- 2H-carborundum: DFT (PBE) calculated band-gap energy 2.31 eV; vs measured: band gap = 3.2 eV (2H)
- SnGe2N4 (space group P21/m), (010) surface, 6.4 Å film: DFT (PBE) surface energy per unit area 1.59 J/m2
- vanadium(IV) fluoride, ultrathin sheet: r2SCAN meta-GGA E_vac − E_VBM 8.12 eV
- ordered InAs₀.₂₅P₀.₇₅ (space group P4̄3m), neutral In on the As site (In_As), 32-atom cell: HSE06 hybrid DFT (remark: doubtful: the run may have ended in a false, metastable or unconverged electronic or spin state) calculated max. energy gap near E_F 0.459 eV, total spin magnetic moment of the cell 0.231 Bohr magnetons, highest spin moment of any atom 0.035 Bohr magnetons
- NbRu₂Al (space group P4/mmm): DFT (PBE) elastic stiffness coefficient c13 144.3 GPa, elastic stiffness coefficient c33 396.4 GPa, elastic stiffness coefficient c44 99.47 GPa
- titanium(III) bromide (space group R3̄), ultrathin sheet, 1 layer: r2SCAN+rVV10 E_vac − E_CBM 5.00 eV
- Ba₂TiNbO₆ (space group P4/mmm): DFT (PBE) lattice parameter a 4.086 Å, c-axis lattice parameter 8.162 Å
- Cd2SSe (space group P4/mmm): DFT-LDA (remark: doubtful) D(E) averaged from about 0.2 eV below to about 0.2 eV above E_F 0.148 states/eV per atom
- (1 0 0)-oriented TiWNi₄ surface (space group C2/m), 3.9 Å film: PET-OMat-S (machine-learned potential) surface energy per unit area 2.46 J/m2
- alpha-Si3N4 (space group P31c), neutral N vacancy (site 1 of 4), 28-atom cell, N-rich: MACE-MPA-0 (machine-learned potential) ΔE_f 4.85 eV
- (1 0 0)-oriented TiMo surface (space group Cmmm), 6.3 Å film: DFT (PBE) D(E) averaged from about 0.2 eV below to about 0.2 eV above E_F 1.540 states/eV per atom
- (112̄0)-oriented InAlPAs surface (space group R3m), 10.3 Å film: revPBE E_vac − E_VBM 5.10 eV
- ZrSnSe₄ (space group P2/m), ultrathin sheet, 1 layer: DFT-LDA cleavage energy 0.26 J/m2
- (112̄0)-oriented InAu₂BiSb₂ surface (space group R3m), 4.6 Å film: DFT (PBE) average nearest-neighbor distance ⟨d_NN⟩ 2.764 Å, distance between the top and bottom atomic planes of the slab 3.550 Å, shortest interatomic contact 2.681 Å
- GaTeCl (space group Pnnm), ultrathin sheet, 1 layer: HSE06+D3(BJ)-ATM calculated band-gap energy 3.26 eV
- arsenic(III) selenide (space group P2₁/c), ultrathin sheet, 3 layers: r2SCAN meta-GGA direction-averaged hole mass m_h (harmonic mean) 0.381 mₑ
- ordered InBr₀.₅I₀.₅ (space group Amm2), ultrathin sheet, 1 layer: rev-vdW-DF2 average nearest-neighbor distance ⟨d_NN⟩ 3.114 Å, distance between the outermost atomic planes 3.548 Å, lattice parameter a 4.746 Å
- ordered Mg₀.₅Zn₀.₅O (space group P3m1), neutral missing Zn atom (v_Zn) (site 1 of 3), 48-atom cell: r2SCAN meta-GGA average outward relaxation of the first-neighbor shell around the defect 0.087 Å, greatest distance moved by any host atom 0.103 Å
- (1 0 0)-oriented ordered Si₁.₅Ge₀.₅C surface (space group C2), 15.2 Å film: DFT (PBE) E_vac − E_CBM 4.69 eV
- (101̄0)-oriented TaMoN₂ surface (space group P3̄m1), 5.0 Å film: PBE+rVV10L work function φ 4.68 eV
- (0001)-oriented iron sesquioxide surface (space group R3̄c), 8.9 Å film: MACE-MPA-0 (machine-learned potential) surface energy per unit area 0.92 J/m2; vs measured: Fe2O3 (R-3c): mean surface energy = 1.35 J/m² (300 K)
- yttrium orthotantalate (space group I4̄m2), neutral missing O atom (v_O) (next to 2 Ta), 30-atom cell: optB88-vdW (remark: doubtful) total spin magnetic moment of the cell 0.214 Bohr magnetons, highest spin moment of any atom 0.054 Bohr magnetons
- (0001)-oriented hexagonal lanthanum(III) oxide surface (space group P3̄m1), 18.1 Å film: HSE06@PBE calculated E_g^dir 5.887 eV; vs measured: La2O3 (C-form, Ia-3): optical gap = 5.6 eV (film, onset of strong absorption, UV absorption edge)
- (0 1 0)-oriented TiNbSi₄ surface (space group Amm2), 3.5 Å film: DFT (PBE) D(E) averaged from about 0.2 eV below to about 0.2 eV above E_F 0.938 states/eV per atom
- Zr₂PdZn (space group P4/mmm): PET-OMat-S (machine-learned potential) B_0 115 GPa
- (101̄0)-oriented cadmium(II) sulfide surface (space group P6₃mc), 3.6 Å film: HSE06 hybrid DFT calculated band-gap energy 2.88 eV; vs measured: bulk CdS (phase not stated): band gap = 2.4 eV (direct, bulk)
- (101̄0)-oriented calcium digermanide surface (space group P6₃mc), 3.5 Å film: SevenNet-0 (machine-learned potential) surface energy per unit area 0.63 J/m2
- gallium(III) arsenide: PBE+D3 average volume per atom 23.6 Å³/atom; vs measured: volume = 22.59 Å³/atom (diffraction)
- MnCoPd2 (space group Pmmm), (110) surface, 4.4 Å film: MACE-MPA-0 (machine-learned potential) surface energy per unit area 1.45 J/m2
- Cs2Rb2Au7Sn2 (space group R3m): LAK D(E) averaged from about 0.4 eV below to about 0.4 eV above E_F 0.250 states/eV per atom
- Hf₆CN₅ (space group P3̄m1): DFT (PBE) lattice parameter a 3.226 Å, c-axis lattice parameter 15.73 Å
- BiSb3Se2Te4, sheet: HSEsol E_vac − E_CBM 4.48 eV